First-principles data

double perovskite Ba2CaWO6 in Fm-3m by HISS+SOC → calculated smallest direct gap 5.067 eV [observed: Ba2CaWO6 (I4/m): optical gap 3.6 eV (at room temperature, from the onset of optical absorption)]
SrCuTaS4 in P2_1/m, (010) facet, 8.3 Å film by HSE06 → calculated smallest direct gap 3.327 eV